{"compound": "beta-zinc metaphosphate", "system": "ε = +2% along [100], all other strain components zero", "method": "HSE06@PBE", "theoretical band gap [eV]": 6.82}
{"compound": "SnHfS₂Se₂", "space_group": "P3̄m1", "method": "SCAN", "theoretical band gap [eV]": 0.38}
{"compound": "thortveitite-type In2Ge2O7", "space_group": "C2/m", "method": "DFT-PBE", "theoretical band gap [eV]": 2.10, "experiment": "band gap = 4.43 eV"}
{"compound": "cubic perovskite calcium hafnate", "system": "at a pressure of 3 GPa", "method": "DFT (r2SCAN)", "theoretical band gap [eV]": 4.32}
{"compound": "GeSi3", "space_group": "R3m", "system": "+1% biaxial strain in the (0001) plane", "method": "GW (G₀W₀@PBE)", "theoretical band gap [eV]": 0.96}
{"compound": "Al₂InGaS₆", "space_group": "R3", "method": "HSE06@PBE", "theoretical band gap [eV]": 2.80}
{"compound": "InAlAsBi", "space_group": "Pmm2", "system": "under biaxial strain of -2% in the (100) plane", "method": "r²SCAN0", "theoretical band gap [eV]": 1.11}
{"compound": "barium aluminum niobate", "space_group": "Fm3̄m", "method": "HSEsol", "theoretical band gap [eV]": 4.51}
{"compound": "alpha-gallium", "system": "under biaxial strain of -3.6% in the (001) plane", "method": "DFT-PBEsol", "theoretical band gap [eV]": 0.00, "experiment": "unstrained Ga (Cmce): band gap = 0 eV (a metal, no gap)"}
{"compound": "ordered InSe₀.₅S₀.₅", "space_group": "R3m", "method": "r²SCANh", "theoretical band gap [eV]": 1.38}
{"compound": "Al2O3", "space_group": "R-3", "system": "+3% shear strain between [1-100] and [0001]", "method": "B3LYP", "theoretical band gap [eV]": 8.08, "experiment": "unstrained Al2O3 (hR10, R-3c): band gap = 8.7 eV (ceramic, >99% purity)"}
{"compound": "CoNiSi", "space_group": "F4̄3m", "system": "in the PtNiSi lattice", "method": "LDA (VWN)", "theoretical band gap [eV]": 0.00}